Simulation summary

compound  symmetry  case  theory  remark  result  measured
L12 Pt$_{3}$Ag  -  -  r2SCAN meta-GGA  doubtful  density of states within about 0.2 eV of the Fermi level 0.884 states/eV per atom  -
tetragonal V$_{4}$Ir$_{6}$AlIn  I4/mmm  -  DFT (PBEsol)  -  density of states within about 0.4 eV of the Fermi level 0.833 states/eV per atom; shear modulus (Hill average) 124.5 GPa; Young's modulus (Hill average) 323.0 GPa; highest zone-centre vibration of the computed cell 315.0 cm⁻¹; Poisson's ratio (Hill average) 0.297; longitudinal speed of sound in a polycrystal 5.397 km/s  -
TiWAl  Cmcm  on the lattice of VWAl  vdW-DF2  -  density of states within about 0.2 eV of the Fermi level 0.814 states/eV per atom  -
trigonal ScGaAl$_{2}$N$_{4}$  P3m1  -  PET-OMat-S (machine-learned potential)  -  bulk modulus 165 GPa  -
tetragonal Li$_{3}$NbO$_{4}$  I4/mmm  at 4.5 GPa  DFT (PBEsol)  -  lowest optical phonon at the zone centre (negative if imaginary) -49.62 cm⁻¹  -
trigonal SbBP$_{2}$  P3m1  -  HSEsol  without LO-TO splitting  top optical phonon 703 cm-1  -
Cd3Hg2Se5  R3m  -  PET-OMat-S (machine-learned potential)  -  volume 30 Å³/atom  -
monoclinic Li$_{2}$TeSeO$_{6}$F$_{2}$  Cm  -  rVV10  -  volume 14 Å³/atom  -
rhombohedral Mg$_{2}$AgHg$_{3}$  R$\bar{3}$m  -  HSE06 hybrid DFT  -  calculated band gap 0.0 eV  -
monoclinic ordered Ge$_{0.625}$Si$_{0.375}$  Pm  +3.6% biaxial strain in the (001) plane, other dimensions held  GFN1-xTB (tight binding)  -  calculated band gap 0.2 eV  -
tetragonal Li$_{2}$MgHgSb$_{2}$  P$\bar{4}$m2  -  r2SCAN meta-GGA  -  energy of formation -0.5 eV/atom  -
cubic LaNi$_{4}$Ag  F$\bar{4}$3m  -  r2SCAN meta-GGA  -  Poisson's ratio (Hill average) 0.335; longitudinal speed of sound in a polycrystal 4.679 km/s; transverse speed of sound in a polycrystal 2.329 km/s; elastic Debye temperature 317.5 K  -
Cs2LiRhF6  P-3m1  -  r²SCAN+D3(BJ)  -  lowest optical phonon at the zone centre (negative if imaginary) 49.32 cm⁻¹; mean electronic relative permittivity 2.445; long-wavelength refractive index (mean over directions) 1.564; birefringence (extraordinary less ordinary index) 0.022  -
PtCoO$_{2}$ delafossite  -  +2.4% biaxial strain in the (0001) plane  vdW-DF-cx  doubtful: the average over energy may be far from the value at the Fermi level itself, and can even change the other way  density of states within about 0.2 eV of the Fermi level 0.162 states/eV per atom  -
orthorhombic Ca$_{2}$AgMg  Amm2  -  SevenNet-l3i5 (machine-learned potential)  -  shear modulus (Hill average) 8.97 GPa; Young's modulus (Hill average) 24.38 GPa; Poisson's ratio (Hill average) 0.359; longitudinal speed of sound in a polycrystal 3.705 km/s; transverse speed of sound in a polycrystal 1.738 km/s; elastic Debye temperature 188.1 K  -
hexagonal MgTi$_{2}$C  P6$_{3}$/mmc  -  MACE-MPA-0 (machine-learned potential)  -  bulk modulus 118 GPa  -
cubic TaCo  Pm$\bar{3}$m  -  DFT-LDA  not the ground state  density of states within about 0.2 eV of the Fermi level 1.452 states/eV per atom; mean Fermi velocity 3.724 10⁵ m/s; largest spin moment on one atom 0.000 μB  -
CuAu2Zn  P4/mmm  -  r2SCAN meta-GGA  -  energy of formation -0.1 eV/atom  -
tetragonal BaHf$_{2}$As$_{2}$  I4/mmm  -  r2SCAN meta-GGA  -  volume 26 Å³/atom  -
TeO3  R-3c  -1.6% uniaxial strain along [0001]  r2SCAN meta-GGA  -  lattice constant a 4.971 Å; lattice constant c 12.85 Å; density 6.360 g/cm³; mean distance to the nearest neighbour 1.911 Å; shortest distance from Te to its first shell of neighbours 1.911 Å; longest distance from Te to its first shell of neighbours 1.911 Å  unstrained TeO3 (R-3c): a = 4.9, c = 13.02 Å (powder X-ray diffraction), density = 5.07 g/cm³
trigonal LaPtAsO$_{6}$  P312  -  DFT-LDA  -  bulk modulus 172 GPa  -
tetragonal Sc$_{4}$PdAg$_{3}$  P4/mmm  -  r2SCAN meta-GGA  -  volume 19 Å³/atom  -
trigonal ordered Ga$_{0.5}$Al$_{0.5}$N  P3m1  -  r2SCAN meta-GGA  -  volume 11 Å³/atom  -
CaSc2O4  Fd-3m  -  DFT (PBEsol)  -  volume 13 Å³/atom  CaSc2O4 (Pnma): volume = 11.80 Å³/atom (diffraction)